Computed values

According to DFT-PBE, a free-standing 2D crystal of HfSTe (under an in-plane biaxial strain of +1.2%) has a calculated bandgap energy of 0.0 eV. Experiment gives unstrained NbP (I41md) a band gap of 0 eV (a metal, no gap). At the optB88-vdW level, hexagonal niobium phosphide (NbP) (P-6m2) ((10-10) plane strained biaxially by -1.5%) shows a calculated bandgap energy of 0.0 eV. According to HSE06@PBE, Li4ZrS3O (Cmc21) (+1.6% uniaxial strain along [100], other dimensions held) has a calculated bandgap energy of 3.8 eV. In the lab, unstrained Ta2O5 (phase not stated) shows a band gap of 3.9 eV. At the GLLB-SC level, Ta2O5 (Cmmm) (+0.8% uniaxial strain along [100]) shows a calculated bandgap energy of 4.4 eV. According to PBE+D3(BJ), tetragonal ordered Cs$_{0.5}$Rb$_{0.5}$Cl (P4/mmm) ((001) plane strained biaxially by +1%) has a calculated bandgap energy of 4.8 eV. When NbIr (phase not stated) is measured, the band gap is 0 eV (a metal, no gap). At the revPBE level, L10 NbIr shows a calculated bandgap energy of 0.0 eV. In the lab, SnSSe (alloy, P-3m1) shows a band gap of 1.59 eV (nanostructure, diffuse reflectance). At the GW (G₀W₀@PBE) level, 1T-SnSSe (+3.6% strain along the [11-20] axis, no transverse cell relaxation) shows a calculated bandgap energy of 1.0 eV. According to HSE06@PBE, tetragonal aluminium tantalate (AlTaO$_{4}$) (I4$_{1}$md) has a calculated bandgap energy of 4.6 eV. At the rev-vdW-DF2 level, O3-NaScO$_{2}$ shows a calculated bandgap energy of 4.1 eV. At the DFT-HSE06 level, orthorhombic ordered Hf$_{0.25}$Ti$_{0.75}$O$_{2}$ (Cmmm) ((100) plane strained biaxially by +3%) shows a calculated bandgap energy of 3.3 eV. According to PW91, orthorhombic ordered Zr$_{0.5}$Ti$_{0.5}$Si (Pmmm) has a calculated bandgap energy of 0.0 eV. At the DFT-r2SCAN level, monoclinic ordered AlP$_{0.5}$As$_{0.5}$ (Cm) (under an applied pressure of 1.5 GPa) shows a calculated bandgap energy of 1.8 eV.